First-principles data

Q: What does HSE06+BSE give for cubic diamond (C) (strained +1.5% in shear between [110] and [001])?
A: The refractive index at 589 nm with excitons is 2.520.
In experiments on unstrained C (diamond, Fd-3m), the refractive index is 2.42 (at 514.5 nm).

Q: What does HSE06+BSE give for Gd2S3-type Sc2O3?
A: The refractive index at 589 nm with excitons is 2.256.
Measurements on Sc2O3 (Ia-3) find a refractive index of 1.9943 (single crystal, at 589.3 nm, small-prism refractometry).

Q: What does HSE06+BSE give for 2H-SiC (P63mc) (+4.5% shear strain between [1-100] and [0001])?
A: The refractive index at 589 nm with excitons is 2.701.
In the lab, unstrained SiC (2H, P63mc) shows a refractive index of 2.6686 (at 500 nm).

Task: estimate the HSE06+BSE result for YScO2S (P4mm, No. 99).
Answer: refractive index at 589 nm with excitons 2.337

Task: estimate the HSE06+BSE result for BaPbLu4O8 (Amm2) (+3% biaxial strain in the (001) plane).
Answer: refractive index at 589 nm with excitons 2.173

Task: estimate the HSE06+BSE result for RbLiSe (P4/nmm, No. 129).
Answer: refractive index at 589 nm with excitons 2.327

Task: estimate the HSE06+BSE result for Y2O2Se (P-3m1) (-3% uniaxial strain along [11-20], other dimensions held).
Answer: refractive index at 589 nm with excitons 2.412

Task: estimate the HSE06+BSE result for Sc2ZnGeO6 (R3).
Answer: refractive index at 589 nm with excitons 2.066

Task: estimate the HSE06+BSE result for AlB4N5 (Imm2, No. 44) (at a pressure of 3 GPa).
Answer: refractive index at 589 nm with excitons 2.152

Q: What does G0W0+BSE give for AlB2N3 (P3m1, No. 156)?
A: The refractive index at 589 nm with excitons is 2.196.

Q: What does HSE06+BSE give for BiAsO4 (I41/a)?
A: The refractive index at 589 nm with excitons is 2.362.
When it is measured, the refractive index is 2.2 (tetrarooseveltite, scheelite type, at 589 nm, mean index).

Q: What does HSE06+BSE give for PbBr2 (P3m1)?
A: The refractive index at 589 nm with excitons is 2.476.
Experiment gives PbBr2 (Pnma) a refractive index of 2.53 (white light).